Simulation summary

Experiment gives Cu2HgI4 (I-42m) a volume of 32.45 Å³/atom (diffraction). We ran DFT (PBE) on β-Cu2HgI4 (I-42m) and found that its V/N is 35.3 Å^3/atom.
When orthorhombic zirconium titanate (Pmn2_1, orthorhombic) is calculated with MACE-MPA-0 (machine-learned potential), the V/N is 19.5 Å^3/atom.
We ran DFT (PBE) on tetragonal Li2ZnCdAs2 (P-4m2, tetragonal) and found that its V/N is 19.4 Å^3/atom.
We ran Stillinger-Weber (force field) on orthorhombic Zn2Hg2S3Se (Pmm2, orthorhombic) and found that its V/N is 23.1 Å^3/atom.
Experimentally, CuSbS2 (Pnma) has a volume of 20.70 Å³/atom (diffraction). When orthorhombic copper antimony disulfide (Pnma, orthorhombic) is calculated with PET-OMAD-S (machine-learned potential), the V/N is 20.0 Å^3/atom.
We ran LAK on L10 PdPt and found that its V/N is 16.1 Å^3/atom.
When chalcopyrite cadmium tin phosphide (I-42d, tetragonal) is calculated with DFT (PBEsol), the V/N is 25.1 Å^3/atom.
When trigonal LuYO3 (P3m1, trigonal) is calculated with DFT (PBEsol), the V/N is 12.7 Å^3/atom.
We ran GFN1-xTB (tight binding) on Al5GaP2As3Sb (Cm) and found that its V/N is 22.3 Å^3/atom.
In experiments on GeTe (Fm-3m), the volume is 27.27 Å³/atom (diffraction). When alpha-germanium telluride (R3m, rhombohedral) is calculated with SevenNet-0 (machine-learned potential), the V/N is 28.4 Å^3/atom.
We ran EAM (force field) on trigonal PtCu2 (P-3m1, trigonal) and found that its V/N is 12.4 Å^3/atom.
When monoclinic YSc4AlN6 (Pm, monoclinic) is calculated with DFT (PBE), the V/N is 11.7 Å^3/atom.